Calculated properties

ordered Sc0.75Al0.25N (R-3m), (11-20) surface, 4.6 Å thick | optB88-vdW | electron affinity χ 3.62 eV
tantala (Ta2O5) (Cmmm), (010) surface, 6.5 Å thick | DFT-PBEsol | electron affinity χ 3.77 eV [measured: Ta2O5 (phase not stated): electron affinity = 3.3 eV]
BiSbSeTe2 (R3m), nanosheet, 1L | RPBE+D3 (remark: doubtful) | electron affinity χ 4.69 eV
InGaNAs (R3m), (11-20) surface, 5.6 Å thick | DFT-PBE | electron affinity χ 4.54 eV
ordered Mg0.5Zn0.5O (P4/mmm), (110) surface, 10.5 Å thick | HSE06@PBE | electron affinity χ 2.60 eV
Sb2Se2Te (R-3m), nanosheet, 1L | r2SCAN+D4 | electron affinity χ 4.59 eV
gamma-indium monoselenide, nanosheet, 1L | PBE0@PBE | electron affinity χ 3.80 eV [measured: InSe (layered, R3m): electron affinity = 4.45 eV (few layers)]
KH2N (P42/ncm), (100) surface, 5.0 Å thick | PBEsol+D3 | electron affinity χ 0.94 eV
CuPt-ordered In0.5Ga0.5Sb, (11-20) surface, 6.7 Å thick | PBE+D4 | electron affinity χ 4.48 eV
silicon dioxide (SiO2) (Pna21), (100) surface, 10.3 Å thick | LAK | electron affinity χ 4.62 eV [measured: SiO2 (amorphous): electron affinity = 0.9 eV (298 K)]
cubic aluminum antimonide, (110) surface, 13.1 Å thick | DFT-PBEsol | electron affinity χ 4.29 eV [measured: electron affinity = 3.65 eV (single crystal, (110) face, photoelectric threshold minus gap)]
ordered Mg0.5Hg0.5I2 (P21/m), nanosheet, 1L | DFT (LDA) | electron affinity χ 4.16 eV
arsenic selenide (As2Se3), nanosheet | DFT-PBE | electron affinity χ 3.51 eV
HfSiC2 (R3m), (11-20) surface, 6.6 Å thick | HSE06@PBE | electron affinity χ 2.58 eV
gallium(III) phosphide (GaP), (110) slab, ~10 Å thick, outermost P replaced by As | DFT-PBEsol | electron affinity χ 4.29 eV
α-SnO (P4/nmm), sheet, 2 layers | r2SCAN+rVV10 | electron affinity χ 3.54 eV [measured: SnO (P4/nmm): electron affinity = 3.8 eV (printed film about 4 nm thick, UPS)]
zinc-blende aluminum arsenide, (110) surface, 8.1 Å thick | DFT (LDA) | electron affinity χ 4.46 eV [measured: AlAs (F-43m): electron affinity = 3.5 eV (approximate value)]
rhombohedral sodium niobium oxide (R3c), (11-20) surface, 8.2 Å thick | DFT-PBEsol | electron affinity χ 4.30 eV
rock-salt barium monoxide, (001) surface, 8.2 Å thick | SCAN | electron affinity χ 0.80 eV [measured: BaO (Fm-3m): electron affinity = 0.57 eV]
ordered Sc0.5Al0.5N (P4/mmm), (110) surface, 4.3 Å thick | DFT (LDA) | electron affinity χ 2.59 eV
Li2ClF (P4/mmm), (110) surface, 9.5 Å thick | PBEsol+D3(BJ) (remark: doubtful: the cells may differ in a second way, such as a distortion that only some of them made, so their differences needn't come from the stated change) | electron affinity χ 0.44 eV
SnGe (F-43m), (110) surface, 4.4 Å film, hydrogen-capped | RPBE | electron affinity χ 3.21 eV
Pd2Pt2Te3SeS4, sheet | HSE06@PBE (remark: doubtful) | electron affinity χ 3.73 eV
chalcopyrite copper aluminum telluride, (110) surface, 10.8 Å thick | DFT (r2SCAN) | electron affinity χ 4.06 eV